{"compound": "Ba₃In₂O₆", "space_group": "I4/mmm", "system": "substitutional Zr impurity at the In site, 1 out of 6", "method": "hybrid DFT (HSE06)", "computed maximum bandgap in the neighbourhood of the Fermi energy [eV]": 2.006, "computed energy gap between occupied and unoccupied states [eV]": 0.000, "measured": "undoped Ba3In2O6 (tetragonal, I4/mmm): band gap = 2.8 eV (powder)"}
{"compound": "SrNi2ZnF8", "space_group": "Cmmm", "method": "hybrid DFT (HSE06)", "remark": "doubtful: two programs disagree under PBEsol", "computed maximum bandgap in the neighbourhood of the Fermi energy [eV]": 5.883, "computed energy gap between occupied and unoccupied states [eV]": 5.883}